## rhombohedral ZnAlSbTe [No. 160]
r2SCAN+rVV10 results
volume per atom: 29 Å^3/atom

## rhombohedral Pb₂MgTeO₆ [No. 146]
r2SCANh results
volume per atom: 13 Å^3/atom
observed: Pb2MgTeO6 (Fm-3m): volume = 12.79 Å³/atom (diffraction)

## CoBe2 [P6422]
r²SCAN results
volume per atom: 8 Å^3/atom

## triclinic TaXeF₇ [No. 1]
r2SCAN+D4 results
volume per atom: 18 Å^3/atom